Computed values

Compound	Space group	System	Functional	Result	measured
BaAl2ZrO6	P21/c	+1.2% biaxial strain in the (001) plane	HSE06@PBE	theoretical band-gap energy 5.76 eV	-
orthorhombic Ca2SnO4	No. 55	(001)-plane biaxial strain: +1.5%	PET-MAD-S 1.6 (machine-learned potential)	energy difference ΔE with respect to the unstrained lattice 4.483 meV per atom; mean in-plane stress (negative in compression) 3.657 GPa	-
monoclinic In6NSb2PAs2	No. 8	-	DFT-PBEsol	volume 27.0 A^3/atom	-
L12 FePd3	Pm-3m	-0.8% uniaxial strain along [110]	DFT-HSE06	magnetic moment per atom 1.14 μB/atom	unstrained FePd3 (Cu3Au type, Pm-3m): saturation moment per atom = 1.1 μB (polycrystal, atomically ordered, extrapolated to 0 K, magnetisation)
orthorhombic Nb5B6	No. 65	(001)-plane biaxial strain: -0.5%	DFT-PBEsol	DOS within ~0.4 eV of EF 0.280 states/eV per atom; energy difference ΔE with respect to the unstrained lattice 1.033 meV per atom; mean in-plane stress (negative in compression) -2.985 GPa	-
KTaSe2	P63/mmc	-	MACE-MPA-0 (machine-learned potential)	stiffness matrix element C44 29.35 GPa; Poisson's ratio (Hill) 0.257; isotropic aggregate VP 3.949 km/s; transverse wave speed cT in a polycrystalline solid 2.260 km/s; Debye temperature from elastic constants 262.8 K	-
cubic Li6PS5Cl	No. 216	-	DFT-HSE06	formation energy per atom -1.19 eV per atom	-
Rb2NiCl5	I4mm	-	DFT-PBEsol	bulk elastic modulus 14 GPa	-
orthorhombic YInPt2O7	No. 74	-	SevenNet-l3i5 (machine-learned potential)	arithmetic mean of the Voigt and Reuss shear moduli 75.07 GPa; Hill Young's modulus EH 198.2 GPa; Poisson's ratio (Hill) 0.320; isotropic aggregate VP 5.679 km/s; transverse wave speed cT in a polycrystalline solid 2.921 km/s; Debye temperature from elastic constants 424.1 K	-
CClN	I4mm	-	MACE-MPA-0+D3(BJ) (machine-learned potential)	volume 24.8 A^3/atom	CClN (Pmmn): volume = 21.63 Å³/atom (diffraction)
orthorhombic Co2Ag3Ru3	No. 38	-	SCAN+rVV10	DOS within ~0.2 eV of EF 0.906 states/eV per atom; near-EF spin polarization 5.47 %; max. atomic spin moment ms 1.762 Bohr magnetons	-
hexagonal Mo4HfSiN2	No. 187	-	DFT-r2SCAN	formation energy per atom -0.12 eV per atom	-